Calculated properties

Formula; Symmetry; Case; experiment; Theory; Remark; Result
SiS2; No. 33; -; -; DFT-HSE06; -; lowest optical phonon at the zone centre (negative if imaginary) 91.25 cm⁻¹
NbSi2C3; No. 119; -; -; optB88-vdW; -; density of states within about 0.2 eV of the Fermi level 0.551 states/eV per atom
AuNi; No. 129; -; -; EAM (force field); without LO-TO splitting; top optical phonon 223 cm-1
V2ScYO8; No. 82; -; -; DFT-r2SCAN; -; "lattice constant a 4.941 Å; lattice constant c 10.91 Å; density 4.533 g/cm³; mean distance to the nearest neighbour 1.816 Å"
Bi3Cd2Mg2K; No. 166; -; -; PET-OMat-S (machine-learned potential); -; "elastic constant C44 8.81 GPa; Poisson's ratio (Hill average) 0.304; longitudinal speed of sound in a polycrystal 2.515 km/s; transverse speed of sound in a polycrystal 1.335 km/s; elastic Debye temperature 137.6 K"
BaSi6N8O; No. 44; -1.2% biaxial strain parallel to (001); -; CHGNet 0.3.0 (machine-learned potential); -; "energy relative to the unstrained cell 3.445 meV/atom; mean in-plane stress, positive in tension -3.848 GPa"
VZr2HfN4; No. 139; -; -; DFT-PBEsol; not the ground state; net moment 0.19 μB/atom
MnIr3; P4/mmm; +1.5% biaxial strain in the (110) plane; -; DFT-PBEsol; not the ground state; "density of states within about 0.4 eV of the Fermi level 1.022 states/eV per atom; highest zone-centre vibration of the computed cell 243.7 cm⁻¹; largest spin moment on one atom 2.491 μB; energy relative to the unstrained cell 12.82 meV/atom; mean in-plane stress, positive in tension 9.766 GPa"
ordered La2Si0.5Ge0.5S; No. 119; -; -; HSEsol; -; theoretical band gap 0.00 eV
Ga2AlP2As; Cm; +1.6% uniaxial strain along [100], other dimensions held; -; DD-PBE0; -; theoretical smallest direct gap 1.871 eV
Al2In2Sc3N7; No. 166; -; -; r2SCAN+rVV10; -; theoretical band gap 1.07 eV
KCsS; No. 166; -; -; HSE06+BSE; -; binding energy of the lowest direct exciton 0.654 eV
Au2CsCl2I; No. 11; -; -; GW (G₀W₀@r2SCAN); -; theoretical smallest direct gap 2.256 eV
Ta2YLaO8; No. 3; -; -; MACE-MPA-0+D3(BJ) (machine-learned potential); -; volume 13.1 Å³/atom
LaGaSeS; Pm; -; -; MACE-MPA-0 (machine-learned potential); -; bulk modulus 51 GPa
Pt4Ni6LiAu; I4/mmm; on the lattice of Pt4Pd6LiAu; -; TM; -; net moment 0.47 μB/atom
Mg2Cd3S5; R3m; -0.75% biaxial strain in the (0001) plane; -; DFT-HSE06; -; theoretical smallest direct gap 2.694 eV
MnCoNi3; Cm; -; -; MEAM (force field); -; "transverse speed of sound in a polycrystal 2.977 km/s; elastic Debye temperature 443.2 K"
GeBiTe3; R-3; +3% uniaxial strain along [1-100]; -; r2SCAN+D3(BJ); -; "lattice constant a 7.511 Å; lattice constant c 21.48 Å; density 6.440 g/cm³; mean distance to the nearest neighbour 2.673 Å; shortest distance from Te to its first shell of neighbours 2.593 Å; longest distance from Te to its first shell of neighbours 2.599 Å"
Rh2ScSi2; No. 139; -; -; vdW-DF2; -; "density of states within about 0.2 eV of the Fermi level 0.530 states/eV per atom; shear modulus (Hill average) 61.69 GPa; Young's modulus (Hill average) 160.7 GPa; elastic constant C11 208.6 GPa; elastic constant C12 105.6 GPa; elastic constant C13 88.45 GPa"
Y4Te3Se2S2; C2; -; -; DFT (LDA); doubtful: it includes the strain energy of another functional's geometry; energy of formation -1.68 eV/atom
BeO; Pm-3n; -; -; Tersoff (force field); -; lowest optical phonon at the zone centre (negative if imaginary) 256.7 cm⁻¹
ZnPd2Nb; No. 69; using the VPd2Zn cell parameters; -; DFT-HSE06; -; density of states within about 0.4 eV of the Fermi level 0.703 states/eV per atom
Al6ScY2; No. 191; -; -; PET-OMAD-S (machine-learned potential); -; "elastic constant C44 71.77 GPa; Poisson's ratio (Hill average) 0.188; longitudinal speed of sound in a polycrystal 6.436 km/s; transverse speed of sound in a polycrystal 3.989 km/s; elastic Debye temperature 485.9 K"
ordered K0.5Rb0.5IO3; No. 6; -; -; HSE12s; -; theoretical band gap 4.16 eV
Li2O; Fm-3m; +2.4% biaxial strain in the (110) plane, other dimensions held; unstrained Li2O (Fm-3m): electronic permittivity = 2.68 (infrared reflectivity), refractive index = 1.644 (at 589.3 nm, 293 K); DFT-r2SCAN; -; "lowest optical phonon at the zone centre (negative if imaginary) 398.1 cm⁻¹; mean electronic relative permittivity 2.746; long-wavelength refractive index (mean over directions) 1.657"
AlPt2Co2; No. 12; -; -; MACE-MPA-0 (machine-learned potential); -; volume 13.5 Å³/atom
TaPt2; Immm; at 3 GPa; -; DFT-r2SCAN; without LO-TO splitting; top optical phonon 175 cm-1
InTlSeCl6; No. 82; -; -; DD-RSH-CAM; -; theoretical smallest direct gap 3.807 eV
La2Se3; No. 164; -; -; DFT (LDA); -; volume 28.1 Å³/atom
ordered Si0.25Ge0.75; No. 160; +3% biaxial strain parallel to (0001); -; GFN1-xTB (tight binding); -; volume 24.7 Å³/atom
Mg3STe2; No. 164; -1% biaxial strain parallel to (10-10); -; DFT-PBEsol; -; theoretical band gap 0.39 eV